| compound | space group | case | lab value | theory | calculated E_gap [eV] |
|---|---|---|---|---|---|
| hexagonal titanium nickel gallium nitride Ti₄NiGaN₂ | P6̄m2 | - | - | BEEF-vdW | 0.00 |
| tetragonal iron titanium silicide Fe₄TiSi₃ | P4/mmm | ε_biax = +1% in the (001) plane | - | HSE06 hybrid DFT | 1.06 |
| TaHf2S2Se4 | Cm | - | - | DFT-LDA | 0.00 |
| tetragonal intermetallic Mg₂Y₃ | P4/mmm | under an applied pressure of 1.5 GPa | - | HSE06 hybrid DFT | 0.00 |
| RhTeCl | C2/m | +2.4% shear strain between [001] and [010] | unstrained RhTeCl (C2/m): band gap = 0.7 eV (295 K, transmission EELS excitation onset) | DFT-LDA | 0.59 |
| C5H4N2O3Se2 | P-1 | at 3 GPa | - | HSE06+D3 | 2.80 |
| Ru3CoAgAl4 | Fmm2 | +1.2% biaxial strain in the (001) plane | - | r2SCAN meta-GGA | 0.00 |
| triclinic C₁₆H₁₀HgN₄O₂ | P1̄ | under an applied pressure of 4 GPa | - | M06-SX | 2.55 |
| cubic intermetallic Mo₃Pd | Pm3̄n | - | - | DFT (PBEsol) | 0.00 |
| orthorhombic Hf₂CN | Pmm2 | - | - | HSE06 hybrid DFT | 0.00 |
| TaNb2MoC4 | Cm | +5.4% shear strain between [100] and [010] | - | HSEsol | 0.00 |
| monoclinic intermetallic Pd₄In₃Sn₃ | Pm | - | - | r2SCAN+D3(BJ) | 0.00 |